Lattice constant a, by material and method

IrTe6Br3 (R-3c). Calculations give 14.79 Å with r2SCAN+rVV10. Measurements give 14.624 Å (X-ray cell quoted from ICSD 423673).

Be5Pd (F-43m). Calculations give 5.953 Å with PBEsol, 5.975 Å with r2SCAN and 5.984 Å with PBE. Measurements give 5.982 Å (C15b, disordered), 5.994 Å (face-centred cubic), 5.969 Å (PdBe5 type) and 5.98 Å (C15, ordered).

YFe5 (P6/mmm). Calculations give 4.9 Å with PBEsol. In the lab it is 4.87 Å (diffraction).

LiSrCrF6 (P-31c). Calculations give 5.263 Å with PBE+U. Measurements give 5.17 Å (LiCaAlF6 type).

CsCl-type GdCu. Calculations give 3.512 Å with PBE and 3.445 Å with PBEsol. In the lab it is 3.503 Å (CsCl type, X-ray diffraction).

Hf5CuSn3 (P63/mcm). Calculations give 8.484 Å with PBEsol. In the lab it is 8.51 Å (X-ray powder diffraction).

theta-CuAl2 (I4/mcm). Calculations give 5.948 Å with LDA, 6.055 Å with PBE and 5.992 Å with r2SCAN. Measurements give 6.05 Å (C16).

Cs2AgSbCl6 double perovskite. Calculations give 10.84 Å with PBE, 10.8 Å with HSE06 and 10.57 Å with PBEsol. In the lab it is 10.664 Å (213 K, diffraction) and 10.701 Å (powder X-ray diffraction).